Calculated properties

[MEAM (force field)] fcc Ca in Fm-3m: volume = 43 Å³ per atom [observed: volume 43.63 Å³/atom (299 K, diffraction)]
[r²SCAN] Cd₅SSe₅Zn in Cm, no. 8: volume = 27 Å³ per atom
[GGA-PBEsol] dolomite-type B₂BaO₆Sn: volume = 13 Å³ per atom
[r²SCAN] hcp Ta: volume = 19 Å³ per atom [observed: Ta (P-421m): volume 18.41 Å³/atom (diffraction)]